SiMoN2F4 (Amm2) was studied in PBE+D3(BJ), where its formation energy equals -1.82 eV per atom.

Within PET-MAD-S 1.6 (machine-learned potential), HfTiNi2Sn2 (No. 31) (biaxially strained by +4.5% in the (100) plane, cell otherwise fixed) (remark: without LO-TO splitting) is found to have a highest zone-center phonon frequency of 221 cm⁻¹.

Within DFT-r2SCAN, Ca4BiAs (No. 107) (pressurized to 2 GPa) is found to have a volume of 28.9 Å³ per atom.

MoRu2Al (No. 225) was studied in MACE-MPA-0 (machine-learned potential), where its formation energy equals -0.30 eV per atom.

B2 ZrRu was studied in SCAN, where its density of states within about 0.2 eV of the Fermi level equals 0.243 states/eV per atom, its mean Fermi velocity equals 7.555 10⁵ m/s, its shear modulus (Hill average) equals 94.36 GPa, its Young's modulus (Hill average) equals 244.0 GPa, its elastic constant C11 equals 370.4 GPa and its elastic constant C12 equals 109.2 GPa.

Within DFT-PBEsol, Li4Mg2SiSn (No. 35) (under uniaxial strain of +2% in the [001] direction, other dimensions fixed) is found to have an energy relative to the unstrained cell of 1.120 meV/atom and a uniaxial stress, positive in tension of 1.194 GPa.

Within r2SCAN0, MnCoCl2Br2 (No. 12) (remark: not the ground state) is found to have a largest spin moment on one atom of 4.537 μB.

Experiment gives unstrained GeSe (Pnma) a smallest direct gap of 1.15 eV (single crystal, room-temperature absorption). Within DFT-HSE06, alpha-germanium(II) selenide (uniaxially strained by -0.75% along [001]) is found to have a calculated smallest direct gap of 1.423 eV.

Within DFT-PBEsol, double perovskite Ba2NiMoO6 (pressurized to 4.5 GPa) is found to have a net magnetic moment of 0.20 μB per atom.

Within DFT-PBEsol, Li2TaNbO6 (No. 25) (remark: doubtful) is found to have a mean electron effective mass of 0.47 electron masses.

Al2B2N3P (No. 25) was studied in AM05, where its mean electron effective mass equals 0.36 electron masses.

Within DFT-r2SCAN, MnS (Cmc21) (+1.5% uniaxial strain along [100]) (remark: doubtful) is found to have a mean electron effective mass of 1.21 electron masses.

Experiment gives unstrained NaHF2 (R-3m) a volume of 11.98 Å³/atom (diffraction). Within DFT-PBEsol, NaHF2 (R-3m) (-2.4% uniaxial strain along [0001]) is found to have a volume of 12.1 Å³ per atom.

Experimentally, unstrained HfSi (Pnma) has a volume of 16.97 Å³/atom (diffraction). Within rev-vdW-DF2, FeB-type HfSi (Pnma) (+2% uniaxial strain along [100]) is found to have a volume of 17.2 Å³ per atom.

Fe5Pt3Ni4 (No. 6) was studied in DFT-PBEsol, where its density of states within about 0.4 eV of the Fermi level equals 0.997 states/eV per atom, its spin polarisation near the Fermi level equals -33.87 % and its largest spin moment on one atom equals 2.813 μB.

Mg2SSe (F-43m) was studied in DFT (LDA), where its volume equals 24.1 Å³ per atom.

Within PBE+D3(BJ), TiSn3S4Se4 (No. 156) (uniaxially strained by +1% along [0001]) is found to have an energy relative to the unstrained cell of 0.066 meV/atom and a uniaxial stress, positive in tension of 0.311 GPa.

Within WC, ordered W0.5Mo0.5N (No. 156) is found to have a density of states within about 0.2 eV of the Fermi level of 0.646 states/eV per atom.

Within MACE-MPA-0 (machine-learned potential), Mg3B2Se6 (No. 58) is found to have a bulk modulus of 46 GPa.

Within DFT-PBE, Sm5Co2Ni15Ge8 (No. 38) is found to have a volume of 15.2 Å³ per atom.

Pt4GeSi3 (Pm) (at 16 GPa) was studied in DFT-PBE, where its density of states at the Fermi level equals 0.217 states/eV per atom.

A sheet of VOBr (+0.75% biaxial strain in its plane) was studied in DFT-r2SCAN, where its electron affinity equals 5.32 eV.

Sn3Ge3Si6N16 (P1) was studied in DFT-r2SCAN, where its volume equals 12.3 Å³ per atom.

Within DFT-r2SCAN, K2AgVS4 (No. 70) is found to have a mean electron effective mass of 4.65 electron masses.

potassium bromide (KBr) (No. 194) was studied in PET-OMat-S (machine-learned potential), where its energy relative to the rocksalt structure equals 41.78 meV/atom.

Within DFT-r2SCAN, copper antimony diselenide (CuSbSe2) (No. 156) is found to have a density of states within about 0.2 eV of the Fermi level of 0.468 states/eV per atom and a mean Fermi velocity of 4.051 10⁵ m/s.

VO (R-3m) was studied in DFT-PBE, where its net magnetic moment equals 0.00 μB per atom.

Ge3Hf3N8 (No. 166) was studied in rSCAN, where its volume equals 11.7 Å³ per atom.

Within SCAN, a 2D sheet of antimony(III) sulfide (Sb2S3) (-0.8% uniaxial strain along the shortest lattice vector) is found to have an electron affinity of 5.15 eV.

Within r2SCAN+D3(BJ), CuLi2F3 (No. 71) (pressurized to 4.5 GPa) is found to have a hole mass (harmonic mean over directions) of 2.567 m_e.

Within PET-OMAD-S (machine-learned potential), sodalite-type magnesium monoxide (biaxial ε_∥ = -3%, (001) plane) is found to have an energy relative to the unstrained cell of 17.48 meV/atom and a mean in-plane stress, positive in tension of -6.616 GPa.

Within DFT (LDA), Cr4OS3Br4 (No. 25) is found to have a calculated band gap of 0.00 eV.